First-principles data

At the DFT (PBEsol) level, Li2RhIn (F-43m) shows a cell volume per atom of 15.1 Å3/atom.
At the r2SCAN meta-GGA level, AlB2-type ZrB2 (P6/mmm) shows a cell volume per atom of 10.3 Å3/atom. Measurements on it find a volume of 10.18 Å³/atom (diffraction).
At the DFT (PBE) level, trigonal Nb₂TiC₃ (P3̄m1) shows a cell volume per atom of 10.9 Å3/atom.
According to PBEsol+SOC, B2 TiRu has a cell volume per atom of 14.1 Å3/atom. In experiments on it, the volume is 14.42 Å³/atom (diffraction).
At the PET-OMAD-S (machine-learned potential) level, monoclinic Cd₄Te₃S (Cm) shows a cell volume per atom of 31.7 Å3/atom.
At the rVV10 level, hexagonal BN (P6̄m2) (WC-type before relaxation) shows a cell volume per atom of 6.1 Å3/atom. Experimentally, BN (F-43m) has a volume of 5.91 Å³/atom (diffraction).
According to SevenNet-0 (machine-learned potential), TiNbMoRh (F-43m) has a cell volume per atom of 15.9 Å3/atom.
According to MACE-MPA-0 (machine-learned potential), cubic SrRh₂ (Fd3̄m) has a cell volume per atom of 19.6 Å3/atom.
At the DFT (PBEsol) level, rock-salt TiN (Fm-3m) (+3.6% uniaxial strain along [001]) shows a cell volume per atom of 9.5 Å3/atom. In experiments on unstrained TiN (Fm-3m), the volume is 9.49 Å³/atom (diffraction).
According to DFT (PBEsol), tetragonal HfZr₃N₄ (P4/mmm) has a cell volume per atom of 11.7 Å3/atom.
According to PET-OMAD-S (machine-learned potential), InAl2Sb3 (I-4m2) has a cell volume per atom of 30.8 Å3/atom.
At the PET-OMAD-S (machine-learned potential) level, hexagonal PbTe (P6̄m2) shows a cell volume per atom of 33.8 Å3/atom. In experiments on PbTe (Fm-3m), the volume is 33.60 Å³/atom (diffraction).
At the rigid-ion Morse (force field) level, tetragonal ZrTiO₄ (I4₁/amd) shows a cell volume per atom of 12.4 Å3/atom.
According to MACE-MPA-0 (machine-learned potential), trigonal TaMoCN (P3m1) has a cell volume per atom of 10.8 Å3/atom.
According to DFT (PBEsol), ilmenite-type MgTiO₃ has a cell volume per atom of 10.2 Å3/atom. Measurements on it find a volume of 10.25 Å³/atom (diffraction).
At the rev-vdW-DF2 level, L12 ScPd₃ (Pm3̄m) shows a cell volume per atom of 15.8 Å3/atom. As measured, it has a volume of 15.50 Å³/atom (diffraction).
According to SevenNet-l3i5+D3(BJ) (machine-learned potential), HfSiC2 (P3m1) (-1.6% biaxial strain in the (0001) plane) has a cell volume per atom of 13.1 Å3/atom.
At the DFT-LDA level, low cristobalite (SiO₂) (pressure: 6 GPa) shows a cell volume per atom of 11.0 Å3/atom. Experimentally, SiO2 (P41212) at ambient pressure has a volume of 14.35 Å³/atom (diffraction).
At the PET-OMAD-S (machine-learned potential) level, rocksalt AgCl (Fm3̄m) shows a cell volume per atom of 20.2 Å3/atom. In the lab, it shows a volume of 21.33 Å³/atom (diffraction).
At the PET-OMat-S (machine-learned potential) level, wurtzite ZnS (ε_biax = +1% in the (0001) plane) shows a cell volume per atom of 20.5 Å3/atom. As measured, unstrained ZnS (P63mc) has a volume of 19.81 Å³/atom (diffraction).
According to SevenNet-l3i5 (machine-learned potential), hcp Mg (P6₃/mmc) (ε_biax = +0.5% in the (0001) plane) has a cell volume per atom of 23.0 Å3/atom. As measured, unstrained Mg (P63/mmc) has a volume of 23.24 Å³/atom (diffraction).
At the DFT (PBEsol) level, L12 PtCu₃ (uniaxial [001] strain of +2.4%) shows a cell volume per atom of 12.4 Å3/atom.
According to DFT-LDA, epsilon-TiH₂ has a cell volume per atom of 6.8 Å3/atom. Experimentally, it has a volume of 7.25 Å³/atom (diffraction).
At the DFT (PBEsol) level, vacancy-ordered double perovskite Cs2TeBr6 (Fm-3m) shows a cell volume per atom of 35.7 Å3/atom. As measured, it has a volume of 35.85 Å³/atom (diffraction).
At the MACE-MPA-0 (machine-learned potential) level, LaMg2Ge2 (P-3m1) shows a cell volume per atom of 25.4 Å3/atom.
At the DFT (PBEsol) level, rhombohedral SnGeSSe (R3m) (ε_biax = +3% in the (0001) plane) shows a cell volume per atom of 23.3 Å3/atom.
According to DFT-LDA, tetragonal Ru₂Al₃ (I4/mmm) has a cell volume per atom of 13.2 Å3/atom.
At the r2SCAN meta-GGA level, rhombohedral AgNO₃ (R3̄c) shows a cell volume per atom of 13.0 Å3/atom. In the lab, AgNO3 (Pbca) shows a volume of 12.97 Å³/atom (diffraction).
At the DFT-LDA level, rocksalt LiI (ε_biax = -1.5% in the (001) plane) shows a cell volume per atom of 24.2 Å3/atom. In experiments on unstrained LiI (Fm-3m), the volume is 27.00 Å³/atom (diffraction).
At the PET-OMAD-S (machine-learned potential) level, trigonal CaZn₂Sb₂ (P3̄m1) shows a cell volume per atom of 24.7 Å3/atom. Experimentally, it has a volume of 25.50 Å³/atom (diffraction).
According to LAK, fluorite-type SrCl₂ (ε_biax = +2% in the (001) plane) has a cell volume per atom of 29.6 Å3/atom. Experiment gives unstrained SrCl2 (Fm-3m) a volume of 28.23 Å³/atom (diffraction).
At the DFT (PBEsol) level, antiperovskite Ni₃InN shows a cell volume per atom of 11.1 Å3/atom.